Simulation summary

In3ScO6 (R-3), R-3 order with 50% unlike pairs by PBEsol → ρ 6.503 g/cc, average nearest-neighbour interatomic distance 2.097 Å, lattice parameter along the a axis 5.448 Å, length of lattice vector c 28.93 Å
CdSbSnI (Pmmn) by PBEsol → ρ 6.700 g/cc, average nearest-neighbour interatomic distance 3.059 Å, lattice parameter along the a axis 4.155 Å, b-axis length 4.282 Å, length of lattice vector c 13.37 Å, mean distance d_avg of the 4 nearest atoms from the I site 3.280 Å
wurtzite AlSb (P63mc) by PBE → ρ 4.083 g/cc, average nearest-neighbour interatomic distance 2.696 Å, lattice parameter along the a axis 4.394 Å, length of lattice vector c 7.234 Å, mean distance d_avg of the 4 nearest atoms from the Sb site 2.698 Å; vs experiment: AlSb (F-43m): density 4.26 g/cm³ (300 K)
rhenium trioxide (ReO3) (P6322) by PBEsol → ρ 8.620 g/cc, average nearest-neighbour interatomic distance 1.886 Å, lattice parameter along the a axis 4.844 Å, length of lattice vector c 4.441 Å, d_min(Re–any atom) 1.886 Å; vs experiment: a = 4.848, c = 4.48 Å; ReO3 (Pm-3m): density 7.43 g/cm³